Computed values

AlAs2In2Sb (space group P3m1) ((0001) biaxial strain, ε = -1.6%) was studied in PBEsol, where its min. optical phonon freq. at Γ (imag. as negative) equals 30.99 cm⁻¹.
Ba2MnNiO6 (space group P4/mmm) (uniaxial [110] strain of +1%) was studied in PET-OMat-S (machine-learned potential), where its mean atomic volume equals 13.2 Å³ per atom.
AsMgNa (space group P4/nmm) (uniaxial [100] strain of -0.5%) was studied in r2SCAN, where its unit-cell parameter c equals 7.118 Å, its theoretical density equals 2.967 g/cm3, its ⟨dNN⟩ equals 2.771 Å, its smallest first-neighbour distance of magnesium equals 2.674 Å, its maximum distance from Mg to its first-shell neighbors equals 2.681 Å and its average lateral strain equals 0.072 %. When unstrained AsMgNa (P4/nmm) is measured, a = 4.417, c = 7.13 Å (diffraction).
Ge2Ni3SiTi3 (space group P-62m) was studied in PBE, where its mean atomic volume equals 13.7 Å³ per atom.
ZnAl2PbO6 (space group P-6m2) (on the lattice of ZnSc2PbO6) was studied in PBE, where its computed energy gap equals 0.00 eV.
Within PW91, AgLiP2S6 (space group C2) ((010) biaxial strain, ε = -1%) is found to have an electron effective mass m* of 1.79 m0.
Within r2SCAN+D3(BJ), 2H-CuGaO2 (remark: doubtful: it includes the strain energy of another functional's geometry) is found to have an E − E(P3m1) of -344.5 meV atom⁻¹.
Within r2SCAN, Zn6S2Se3Te (space group P3m1) is found to have a hole effective mass mh* harmonically averaged over directions of 0.329 m0.